Computed values

In experiments on PdAu3 (alloy, Fm-3m), the formation enthalpy is -32 kJ/mol (298 K, direct reaction calorimetry). LDA predicts that L12 PdAu₃ (Pm3̄m) (remark: doubtful: it includes the strain energy of another functional's geometry) has a formation energy of -0.07 eV per atom.